a MnAl7Nb8O31F(120) slab in Pm was studied in r2SCAN meta-GGA, where its surface energy σ equals 0.98 J m-2.
tetrarooseveltite (BiAsO4) was studied in G0W0 from r²SCAN (with r²SCAN's spin-orbit coupling added), where its smallest direct bandgap in single-shot GW (G₀W₀) with spin–orbit effects equals 4.48 eV and its lowest direct bandgap relative to the fundamental bandgap (one-shot GW with spin-orbit interaction) equals 0.11 eV.
Within HSE06 with spin-orbit coupling where it matters, averaged at 300 K, over all directions, B3 AlP is found to have a ⟨m_h*⟩ (HSE06) of 0.68 m_0.
a Cs2CuAsSe4(101) slab in I-4 was studied in r2SCAN meta-GGA, where its surface energy σ equals 0.22 J m-2.
CsNb3O6 in P63/mcm was studied in r2SCAN meta-GGA, where its incompressibility equals 81 GPa.
BaBi(BO3)(TeO3) in R3 was studied in r2SCAN meta-GGA, where its density equals 6.01 g/cm³ and its cohesive energy equals 4.91 eV atom⁻¹.
BN in P63mc (start: r²SCAN) was studied in GW (G0W0 from r²SCAN), where its calculated E_g equals 7.73 eV. In the lab, BN (hexagonal, P63/mmc) shows a band gap of 5.8 eV (direct).
Within r²SCAN+rVV10, Na2ZrAl5Si2 in I4/mmm is found to have an incompressibility of 51 GPa.
Within r2SCAN meta-GGA, MnN in P-4m2 (remark: the magnetic order is undecided) is found to have a largest atom-resolved magnetic moment of 2.45 Bohr magnetons, a volume magnetization μ_0M of 0.00 T, an absolute spin polarisation at the Fermi level of 0.00 % and an energy by which FM order is favored over the best competing order of -100.8 meV per magnetic atom. Measurements on MnN (theta-MnN, tetragonally distorted NaCl type, I4/mmm) find an ordered moment of 3.3 μB (for Mn, 300 K, neutron powder diffraction).
Within r²SCAN+rVV10, GaAl5Sb4As2 in P-4m2 is found to have a shear elastic modulus of 36 GPa and a Young's modulus of 90 GPa.
Ba5Ir2O12 in R-3m was studied in r2SCAN meta-GGA, where its formation energy from the elements equals -2.01 eV atom⁻¹.
Within the study of doping limits (r²SCAN+rVV10, against HSE06's band edges), Bi2Te2S in R-3m is found to have an E_pin(p-type) − E_VBM of -0.02 eV and an n-type doping limit (E_CBM − E_F) of -0.25 eV.
The point defect H_i in NaAgSnTe2 in P4/nmm was studied in r²SCAN+rVV10, against HSE06's band edges, where its depth of the deepest CTL from the closest band edge equals 0.25 eV, its E_C − E_D equals 0.63 eV, its energy of the defect's acceptor level (E_VBM = 0) equals 0.25 eV and its defect formation energy of interstitial hydrogen in the +1 charge state for E_F at the top of the valence band equals 1.57 eV.
Within r2SCAN meta-GGA, a Zr3Ag2Zn2(110) slab in I4/mmm is found to have a workfunction of 4.24 eV.
Within r2SCAN meta-GGA, Sc2Hf8Sn2N9 in P4/mmm is found to have an incompressibility of 183 GPa.
Within r2SCAN meta-GGA, Ca2PtSi3 in Fmmm is found to have a cell volume per atom of 20.8 Å³/atom.
Ca2Zr10Bi2N5 in I-4m2 was studied in r2SCAN meta-GGA, where its net magnetization equals 0.00 μB per atom.
Within r²SCAN+rVV10, Sr4BeSb2Te2 in Pccm is found to have a net magnetization of 0.00 μB per atom.
Within r2SCAN meta-GGA, perovskite YScO3 is found to have a calculated E_g of 5.06 eV. In experiments on YScO3 (phase not stated), the band gap is 5.8 eV (film, co-sputtered on Ge).
MoSiO2(PO4) in C2/c was studied in r²SCAN+U+rVV10, where its density equals 3.72 g/cm³ and its E_hull (compound itself excluded from the hull) equals 71 meV per atom.
Sr4MnO6 in R-3c was studied in DFT (PBEsol), where its formation energy from the elements equals -2.62 eV atom⁻¹.
Within r2SCAN meta-GGA, LiCuAl in P3m1 is found to have a formation energy from the elements of -0.24 eV atom⁻¹.
a RhGeP(100) slab in Pmn21 was studied in r2SCAN meta-GGA, where its workfunction equals 4.74 eV.
Within HSE06 hybrid DFT, Ge3Se4Br4 in P-42m is found to have a calculated minimum direct energy gap of 2.34 eV.